Task: estimate the rigid-ion Morse (force field) result for ordered Si0.5Ge0.5O2 (P1) (4 GPa).
Answer: average volume per atom 12.0 Å³/atom

Q: What does GFN1-xTB (tight binding) give for delta′-Ti2N (I41/amd) (-1% biaxial strain in the (001) plane)?
A: The average volume per atom is 12.1 Å³/atom.
Experiment gives unstrained Ti2N (I41/amd) a volume of 12.58 Å³/atom (diffraction).

Q: What does PBEsol give for PbHg3S4 (lead mercury sulfide) (I-42m)?
A: The compression modulus is 53 GPa.

Task: estimate the N12 result for BeZn3S4 (beryllium zinc sulfide) (P-43m).
Answer: electron effective mass 0.25 m_e